MACE-MPA-0 (machine-learned potential) gives zinc germanium dinitride (ZnGeN₂) (space group R3m) a polycrystalline shear modulus in the Voigt-Reuss-Hill approximation of 76.48 GPa, a Young's modulus E in the Hill approximation of 195.5 GPa, an elastic stiffness coefficient c11 of 278.4 GPa, an elastic stiffness coefficient c12 of 92.96 GPa, an elastic stiffness coefficient c13 of 69.50 GPa and an elastic stiffness coefficient c33 of 301.1 GPa.
PBE+D3(BJ) gives AlBNSb (space group P6̄m2) a polycrystalline shear modulus in the Voigt-Reuss-Hill approximation of 41.05 GPa, a Young's modulus E in the Hill approximation of 103.7 GPa, an elastic stiffness coefficient c11 of 327.8 GPa, an elastic stiffness coefficient c12 of 152.8 GPa, an elastic stiffness coefficient c13 of 16.44 GPa and an elastic stiffness coefficient c33 of 29.48 GPa.
AM05 gives rutile hafnium dioxide a polycrystalline shear modulus in the Voigt-Reuss-Hill approximation of 106.8 GPa, a Young's modulus E in the Hill approximation of 277.1 GPa, an elastic stiffness coefficient c11 of 283.8 GPa, an elastic stiffness coefficient c12 of 199.8 GPa and an elastic stiffness coefficient c13 of 155.8 GPa. When HfO2 (P21/c) is measured, the shear modulus is 109.2 GPa (powder, sonic resonance at room temperature) and the Young's modulus is 283.6 GPa (powder, sonic resonance at room temperature).
PET-OMAD-S (machine-learned potential) predicts that cubic Na3PSe4 (space group I-43m) has a polycrystalline shear modulus in the Voigt-Reuss-Hill approximation of 7.55 GPa, a Young's modulus E in the Hill approximation of 20.44 GPa, an elastic stiffness coefficient c11 of 39.05 GPa, an elastic stiffness coefficient c12 of 15.59 GPa, an elastic stiffness coefficient c44 of 5.58 GPa and a Poisson's ratio (Voigt–Reuss–Hill average) of 0.354.
PET-MAD-S 1.6 (machine-learned potential) gives KInSn (space group F4̄3m) a polycrystalline shear modulus in the Voigt-Reuss-Hill approximation of 13.79 GPa, a Young's modulus E in the Hill approximation of 35.23 GPa, an elastic stiffness coefficient c11 of 53.67 GPa, an elastic stiffness coefficient c12 of 12.75 GPa, an elastic stiffness coefficient c44 of 10.53 GPa and a Poisson's ratio (Voigt–Reuss–Hill average) of 0.278.
SevenNet-0 (machine-learned potential) gives LiCuF₂ (space group P4/mmm) (remark: doubtful: it relaxed to a cell whose proportions differ from the given one's by over 8%) a polycrystalline shear modulus in the Voigt-Reuss-Hill approximation of 14.43 GPa, a Young's modulus E in the Hill approximation of 40.61 GPa, an elastic stiffness coefficient c11 of 90.59 GPa, an elastic stiffness coefficient c12 of 72.22 GPa, an elastic stiffness coefficient c13 of 59.78 GPa and an elastic stiffness coefficient c33 of 94.84 GPa.
MACE-MPA-0 (machine-learned potential) predicts that Li₂PBiO₆ (space group R3) has a polycrystalline shear modulus in the Voigt-Reuss-Hill approximation of 25.63 GPa, a Young's modulus E in the Hill approximation of 67.38 GPa, an elastic stiffness coefficient c11 of 214.2 GPa, an elastic stiffness coefficient c12 of 93.02 GPa, an elastic stiffness coefficient c13 of -2.65 GPa and an elastic stiffness coefficient c33 of 68.71 GPa.
PET-OMat-S (machine-learned potential) predicts that SnSi₁₁ (space group P4̄m2) has a polycrystalline shear modulus in the Voigt-Reuss-Hill approximation of 53.69 GPa, a Young's modulus E in the Hill approximation of 131.8 GPa, an elastic stiffness coefficient c11 of 160.9 GPa, an elastic stiffness coefficient c12 of 28.29 GPa, an elastic stiffness coefficient c13 of 52.21 GPa and an elastic stiffness coefficient c33 of 137.3 GPa.